Within r2SCAN+rVV10, tetragonal CuMg2AlSe4(110) surface (I-42m) is found to have a surface energy of 0.63 J/m^2.
tetragonal AgMg2AlSe4 (I-42m) was studied in r2SCAN's bands fitted to HSE06's (with spin-orbit coupling), where its HSE06+SOC band gap of the bands used equals 2.90 eV.
Within DFT-r2SCAN, tetragonal VMo2O6(101) surface (P42/mnm) is found to have a work function Φ of 5.45 eV.
The (001) surface of La5SbTe4 (I4/mmm) was studied in r2SCAN+rVV10, where its surface energy equals 0.56 J/m^2.
wolframite-type MgWO4 was studied in DFT-r2SCAN, where its lattice thermal conductivity along the most conductive direction at 300 K (BTE, r2SCAN) equals 10.25 W/m·K and its r2SCAN gain in phonon thermal conductivity at 300 K with all elements monoisotopic equals 1.0 %.
Within Boltzmann equation in r2SCAN, monoclinic Sr2ZnMoO6 (P21/c) is found to have a wave-like tunneling fraction of the lattice thermal conductivity at 300 K from the Boltzmann transport equation with r2SCAN of 26.28 %, a ratio of maximum to minimum directional lattice thermal conductivity at 300 K from the Boltzmann transport equation with the r2SCAN functional of 1.10, a r2SCAN BTE phonon thermal conductivity κph in the direction of poorest heat conduction at 300 K of 2.16 W/m·K, a mean relative phonon linewidth at 300 K (r2SCAN) of 4.1 % and a mean phonon thermal conductivity at 300 K calculated with the r2SCAN functional of 2.29 W/m·K.
tetragonal Li2PbGeS4 (I-42m) (temperature: 600, bands: hse06, carriers: holes, doping: 19) was studied in strained cells' stresses (r2SCAN+rVV10), where its input longitudinal modulus for the AMSET calculation equals 79 GPa.
Within DFT-r2SCAN, C54-TiSi2 is found to have a volume of 14.0 Å3/atom. Experimentally, TiSi2 (Fddd) has a volume of 14.14 Å³/atom (diffraction).
Within the Bethe-Salpeter equation (on r2SCAN's bands), tetragonal Cs2InH5 (P4/mmm) is found to have a BSE binding energy of the lowest singlet exciton of 0.565 eV, an energy of the lowest singlet exciton relative to the lowest triplet of 350.4 meV and an E(first non-dark singlet) − E(S1) of 322 meV.
cubic Rh4Zn3Sn (Im-3m) (spin-orbit: if heavy) was studied in Ziman's formula (on r2SCAN's electron-phonon coupling, with PBEsol's spin-orbit correction), where its relative increase in electron-phonon resistivity with temperature at 300 K in r²SCAN (spin-orbit correction included, if any) equals 0.357 % per K.
cubic Ba (Im-3m) was studied in DFT-HSE06, where its calculated band gap Eg equals 0.00 eV. Experimentally, Ba (Im-3m) has a band gap of 0 eV (a metal, no gap).
Within r2SCAN+U, Fe7Ti5O18 (P1) is found to have a mass density of 4.83 g cm⁻³ and an energy above the convex hull of competing phases of 11 meV per atom.
Within DFT-r2SCAN, tetragonal Hf2Zn3 (I4/mmm) is found to have a r2SCAN resistivity of a square wire of width 8 nm at 300 K of 28.1 micro-ohm cm.
Within DFT-r2SCAN, tetragonal CuInCl4 (P-42c) is found to have a high-frequency dielectric constant ε∞ (r2SCAN) of 3.53.
Within DFT-r2SCAN, orthorhombic Zn2WO4 (Imm2) is found to have a volume of 11.1 Å3/atom.
tetragonal AgZn2GaSe4 (I-42m) was studied in Boltzmann equation in r2SCAN, where its wave-like tunneling fraction of the lattice thermal conductivity at 300 K from the Boltzmann transport equation with r2SCAN equals 4.00 %, its ratio of maximum to minimum directional lattice thermal conductivity at 300 K from the Boltzmann transport equation with the r2SCAN functional equals 1.07, its r2SCAN BTE phonon thermal conductivity κph in the direction of poorest heat conduction at 300 K equals 3.00 W/m·K, its average phonon broadening relative to mode frequency at 300 K from the BTE with the r2SCAN functional equals 2.10 %, its mean κ_lat at T = 300 K obtained by solving the phonon Boltzmann equation with r2SCAN force constants equals 3.13 W/m·K and its isotropically averaged lattice contribution to the thermal conductivity for a crystallite size of 20 nm at 300 K (DFT, r2SCAN) equals 1.17 W/m·K.
Mg2In2S5 (P-3m1) was studied in a fit to the RPA's screening (on r2SCAN's bands), where its inverse screening length equals 1.24 Å⁻¹.
Within HSEsol, monoclinic Zn3TeSe2 (Cc) (remark: without LO-TO splitting) is found to have a highest optical phonon frequency at Γ of 224 cm^-1.
orthorhombic ScGaTe3(010) surface (Cmc21) was studied in r2SCAN+rVV10, where its ionization potential (IP) equals 5.27 eV.
Lu2Se (P63/mmc) was studied in optB86b-vdW (remark: the magnetic order is undecided), where its magnetic moment equals 0.31 μ_B/atom.
Within Boltzmann equation in r2SCAN+rVV10, with S's mass set to 79, rhombohedral CdZnTeS (R3m) (temperature: 300, mass of: S, mass: 79.0) is found to have an average lattice thermal conductivity at 300 K (BTE, r2SCAN) with the atomic mass of one element changed of 7.83 W/m·K, a maximum directional κL at 300 K from the r2SCAN phonon Boltzmann transport equation with one element's mass modified of 8.42 W/m·K, a lattice thermal conductivity along the least conductive direction at 300 K (BTE, r2SCAN, one element's atomic mass modified) of 6.64 W/m·K, a lattice thermal conductivity anisotropy κ_max/κ_min at 300 K with one element's mass changed (BTE, r2SCAN) of 1.27, a direction-averaged κL at 300 K without isotope scattering (r2SCAN phonon BTE, modified atomic mass for one element) of 7.97 W/m·K and a mean relative phonon linewidth at 300 K (BTE, r2SCAN, one element's mass changed) of 1.70 %.
Within r2SCANh, of the electrons alone, at long wavelengths, stillwellite-type PbBPO5 is found to have a birefringence Δn of 0.036 and a refr. index of 1.828.
tetragonal Ca10Sb4O3 (I4/mmm) was studied in r2SCAN+rVV10, where its magnetic moment equals 0.00 μ_B/atom.
Within DFT-r2SCAN, monoclinic Mg6SeS5 (C2/m) is found to have a lattice thermal conductivity along the most conductive direction at 300 K (BTE, r2SCAN) of 6.67 W/m·K.